[r2SCAN+rVV10] niobium nickel germanide (NbNiGe) (space group Pnma), (0 1 0) slab, 5.6 Å slab: electron work function = 4.72 eV
[HSE12s] barium yttrium silver selenide (BaYAgSe3) (space group Cmcm), (1 1 0) slab, 8.1 Å slab: calculated VBM–CBM gap = 2.70 eV
[r2SCAN] Ba2CdB2O6, thin film exposing the (100) face, roughly 8 angstroms thick: EA = 1.06 eV
[HSE06] (1 0 0)-oriented Sc4GeO8 surface (space group C2/m), 10.1 Å slab: E_surf = 1.22 J m-2
[PBEsol+D3(BJ)] delta-SrSiO3 (remark: doubtful: it includes the strain energy of another functional's geometry): heat of formation = -3.16 eV atom⁻¹ [experiment: SrSiO3 (C2/c): formation enthalpy = -1633 kJ/mol (298 K, Kubaschewski's thermochemical tables)]
[HSE06] magnesium germanide (Mg3Ge2) (space group P43212) (remark: doubtful: it includes the strain energy of another functional's geometry): heat of formation = -0.13 eV atom⁻¹
[PET-OMat-S (machine-learned potential)] tantalum niobium molybdenum silicide (TaNb2Mo2Si10) (space group Fmmm), neutral vacant niobium site, 45-atom supercell, elemental reference states: defect formation enthalpy ΔH_f = 4.16 eV
[r2SCAN] Rh-Co compound Rh4Co5 (space group I4/mmm): cell volume per atom = 12.5 Å³ per atom
[revPBE0] In5Al2N2P5 (space group Imm2): calculated width of the largest electronic gap close to E_F = 1.230 eV, calculated gap between the highest occupied and lowest unoccupied levels = 1.230 eV
[r2SCAN+rVV10] Ni-Sn compound Ni7Sn (space group Fm-3m), neutral nickel antisite on the tin site, supercell of 32 atoms, under tin-rich conditions: defect formation enthalpy ΔH_f = 0.38 eV
[PBEsol] strontium palladium silver silicide (SrPdAgSi2) (space group I-4m2): average DOS within approximately ±0.4 eV of the Fermi level = 0.432 states/eV per atom
[r2SCAN] Ca-Y-Au compound CaY2Au3 (space group P4/mmm), (1 1 0) slab, 10.1 Å slab: E_surf = 0.93 J m-2
[LDA] titanium cobalt sulfide (Ti6CoS2) (space group P31m): average DOS within approximately ±0.4 eV of the Fermi level = 0.812 states/eV per atom
[r2SCAN+SOC] Ca3Mg4Y2 (space group P-3m1), (0001) surface, 10.2 Å film (remark: doubtful: it includes the strain energy of another functional's geometry): E_surf = 0.54 J m-2
[PBEsol] RbCdBiBr5Cl (space group P1): calculated VBM–CBM gap = 3.49 eV
[r2SCAN] zirconium niobium cobalt germanide (Zr2NbCo4Ge4) (space group Imm2): heat of formation = -0.50 eV atom⁻¹